DFT results

We ran BEEF-vdW on spinel MnFe2O4 (Fd-3m) and found that its Mn spin moment is 3.40 Bohr magnetons and its Fe spin moment is 3.71 Bohr magnetons. In the lab, it shows an ordered moment of 4.6 μB (spinel, for Mn, 4.2 K, tetrahedral A-site average, about 81% Mn, rest Fe, neutron diffraction) and an ordered moment of 3.78 μB (spinel, for Fe, 300 K, octahedral B site, neutron diffraction). When thiospinel MnCr2S4 is calculated with AM05, the Mn spin moment is 3.70 Bohr magnetons and the Cr spin moment is 2.45 Bohr magnetons. In experiments on it, the ordered moment is 4.7 μB (powder, for Mn, 4.2 K, neutron diffraction) and the ordered moment is 3 μB (powder, for Cr, 4.2 K, neutron diffraction). We ran revPBE on MnGeO3 (Pbca) and found that its Mn spin moment is 4.11 Bohr magnetons. As measured, MnGeO3 (Pbca) has an ordered moment of 4.27 μB (orthorhombic, for Mn, 1.1 K, Mn II site). We ran rev-vdW-DF2 on MnGeAs2 (I-42d) and found that its Mn spin moment is 3.66 Bohr magnetons. When Mn3O4 (I41/amd) (on the r2SCAN+U structure) is calculated with PBEsol with its own U and V, the Mn spin moment is 4.07 Bohr magnetons. In the lab, it shows an ordered moment of 3.64 μB (hausmannite, for Mn, 4.7 K, octahedral B site). When 2-MnP4 (P-1, triclinic) is calculated with PBE+U, the Mn spin moment is 4.26 Bohr magnetons. We ran rev-vdW-DF2 on MnSiO3 clinopyroxene and found that its Mn spin moment is 4.06 Bohr magnetons. When Heusler-type Mn3Si is calculated with revPBE, the Mn spin moment is 2.56 Bohr magnetons. Experiment gives it an ordered moment of 0.19 μB (single crystal, for Mn, single-crystal neutron diffraction). When pyrite-type MnTe2 is calculated with PBE0, the Mn spin moment is 4.55 Bohr magnetons. Experimentally, it has an ordered moment of 5 μB (pyrite, for Mn). We ran BLYP on cesium manganese bromide (CsMnBr3) (P63/mmc, hexagonal) and found that its Mn spin moment is 4.40 Bohr magnetons. When it is measured, the ordered moment is 3.5 μB (CsNiCl3 type, for Mn, 4.5 K). We ran vdW-DF3-opt2 on manganese boride (Mn3B4) (Immm, orthorhombic) and found that its Mn spin moment is 1.59 Bohr magnetons. Experimentally, it has an ordered moment of 0.44 μB (powder, for Mn, Mn at 4(g) site, neutron diffraction). When alpha-MnS (Fm-3m) is calculated with optB88-vdW, the Mn spin moment is 4.08 Bohr magnetons. As measured, it has an ordered moment of 5 μB (α, for Mn, 4.2 K).